* WTaGe2Si2 in C2/m, No. 12: PBEsol calculated band-gap energy 0.0 eV
* MgGa2O4 in Cmcm: PBEsol (remark: doubtful) hole eff. mass (directional harmonic avg.) 1.614 m_e
* rhombohedral potassium niobate in R3m, No. 160, under biaxial strain of -2% in the (0001) plane: PBEsol (remark: without LO-TO splitting) highest optical phonon frequency at Γ 595 cm-1; vs measured: unstrained KNbO3 (R3m): highest zone-centre phonon 600 cm⁻¹ (A1(TO) frequency)
* NiCaBa in P21/m, No. 11: PBEsol formation energy -0.1 eV per atom
* Rh2NiTi3 in P4/mmm, No. 123: PBEsol+SOC calculated band-gap energy 0.0 eV
* GaB2N2P in I-4m2, No. 119, under biaxial strain of +1.2% in the (001) plane: r2SCAN volume 10 Å³/atom
* CuPSe in Pmn21, No. 31: LDA volume 17 Å³/atom
* LaSbAs in P-6m2, No. 187: TASK density of states within about 0.2 eV of the Fermi energy 0.535 states/eV per atom
* Zn4Ag in C2/m, No. 12: rVV10 density of states within about 0.2 eV of the Fermi energy 0.289 states/eV per atom
* SnInNaF6 in P312, No. 149, under biaxial strain of -0.5% in the (0001) plane: PBEsol total energy per atom referenced to zero strain 0.127 meV atom⁻¹, half-trace of the in-plane stress tensor (compression negative) -0.225 GPa
* TaSi2C3 in P3m1, No. 156, +2% strain along the [0001] axis, no transverse cell relaxation: HSE06 density of states within about 0.2 eV of the Fermi energy 0.274 states/eV per atom, total energy per atom referenced to zero strain 6.478 meV atom⁻¹, σ_uniaxial (tensile > 0) 8.711 GPa
* Mo3Ta4Nb2 in P-3m1, No. 164, with the lattice vectors of Nb2W4Mo3: r2SCAN e-ph resistivity at 300 K (I ∥ ab) 9.797 μΩ cm, phonon-limited resistivity along the c axis at 300 K 11.14 μΩ cm, e-ph coupling constant 0.547, average distance an electron travels between collisions at 300 K 6.784 nm